PET-OMat-S+D3(BJ) (machine-learned potential) predicts that demicheleite-(Br) (bismuth sulfobromide) (+2.25% [010] uniaxial strain) has a cell volume per atom of 27 A^3/atom. Experiment gives unstrained BiSBr (Pnma) a volume of 26.00 Å³/atom (diffraction).
LAK gives cubic TaAg₃ (Pm3̄m) (uniaxial [111] strain of +3%, laterally clamped) a near-Fermi-level density of states (DOS, window half-width ≈ 0.2 eV) of 1.651 states/eV per atom.
PBEsol gives cubic potassium hexachlorotellurate (Fm3̄m) (P = 1 GPa) a cell volume per atom of 27 A^3/atom. Experimentally, K2TeCl6 (Fm-3m) at ambient pressure has a volume of 28.96 Å³/atom (diffraction).
PBEsol predicts that tetragonal ordered Ni₃Ge₀.₅Si₀.₅ (P4/mmm) ((001) biaxial strain, ε∥ = -3.6%, ε⊥ = 0) has a computed energy band gap of 0.0 eV.
PET-OMat-S (machine-learned potential) gives cubic AgWO₃ (Pm3̄m) a frequency of the lowest Γ-point optical mode (negative values denote imaginary frequencies) of 76.72 cm-1.
r2SCAN predicts that fluorite-type CoSi2 (Fm-3m) has a near-Fermi-level density of states (DOS, window half-width ≈ 0.2 eV) of 0.323 states/eV per atom and an avg. Fermi velocity vF of 7.883 10⁵ m/s.
PBE predicts that rhombohedral Ni₄FeRu₃ (R3̄m) (P = 2.5 GPa) has a cell volume per atom of 12 A^3/atom.
PBE predicts that monoclinic GeSi₁₁ (Cm) has a computed lowest direct bandgap of 1.052 eV.
PET-OMat-S (machine-learned potential) predicts that SnZn2SeTe2 (P-3m1) (remark: without LO-TO splitting) has a top zone-centre optical mode of 147 cm-1.
PBEsol gives tetragonal silver indium selenide (I4₁/amd) a heat of formation of -0.3 eV per atom. Measurements on AgInSe2 (I-42d) find a formation enthalpy of -241.8 kJ/mol.
PBE predicts that Zr2AlN (P63/mmc) (-2% biaxial strain in the (0001) plane) has a cell length a of 3.188 Å, a c of 14.63 Å, a crystal density of 5.760 g/cc, a mean NN distance of 2.438 Å, a minimum first-shell coordination distance d_min of N of 2.252 Å and a d_max from N to its first coordination shell of 2.252 Å.
PBEsol predicts that hexagonal NaTlIn₂C₂ (P6̄m2) has a second-order elastic constant C33 of 56.63 GPa and a second-order elastic constant C44 of 13.21 GPa.
PBE+D3(BJ) predicts that tetragonal RbBr₂Cl (P4/mmm) (at the lattice parameters of CsBr₂Cl) has a computed lowest direct bandgap of 1.629 eV.
PW91 predicts that WC-type tantalum carbide (P6̄m2) (P = 3 GPa) (remark: doubtful: it includes the strain energy of another functional's geometry) has an enthalpy relative to the rock-salt phase of 419.9 meV per atom.
PBE gives trigonal Pt₂In₃ (P3̄m1) (remark: without LO-TO splitting) a top zone-centre optical mode of 167 cm-1.
PBE+D3(BJ) gives orthorhombic Sb₂CO₅ (Imm2) (P = 4.5 GPa) a cell length a of 3.386 Å, a lattice parameter b of 4.462 Å, a c of 13.16 Å, a crystal density of 5.606 g/cc, a mean NN distance of 1.717 Å and a minimum first-shell coordination distance d_min of C of 1.281 Å.
PET-MAD-S 1.6 (machine-learned potential) predicts that zinc-blende gallium bismuthide (under biaxial strain of -2% in the (110) plane) has a frequency of the lowest Γ-point optical mode (negative values denote imaginary frequencies) of 191.0 cm-1.
PBE+D3(BJ) gives As2Sb2SeTe5 (Cm) a crystal density of 6.503 g/cc, a mean NN distance of 2.738 Å, a cell length a of 14.54 Å, a lattice parameter b of 4.085 Å, a c of 9.600 Å and a ∠(a, c) of the conventional cell of 96.00 deg.
PBE+D3(BJ) predicts that In2GaAs3 (I-4m2) has a cell volume per atom of 27 A^3/atom.
HSE06 predicts that cubic BST50 (Fm3̄m) has a computed energy band gap of 3.2 eV. Experiment gives Ba0.5Sr0.5TiO3 (alloy, Pm-3m) an optical gap of 3.05 eV (film, spin-coated at 5500 rpm on Si, annealed at 850 C, Tauc plot from reflectance).
PBEsol gives trigonal PdPtTe₂ (P3̄m1) a near-Fermi-level density of states (DOS, window half-width ≈ 0.2 eV) of 0.509 states/eV per atom.
PET-OMat-S (machine-learned potential) gives InGaAlP3 (P3m1) a second-order elastic constant C44 of 35.46 GPa.
PBE gives In2PAs (Cm) (-1% uniaxial strain along [100]) a cell length a of 22.09 Å, a lattice parameter b of 4.313 Å, a c of 7.426 Å, a crystal density of 4.996 g/cc, a mean NN distance of 2.607 Å and a minimum first-shell coordination distance d_min of P of 2.575 Å.
PBEsol predicts that tetragonal HfZrN₂F₂ (P4̄m2) (+2% [110] uniaxial strain) (remark: without LO-TO splitting) has a top zone-centre optical mode of 650 cm-1.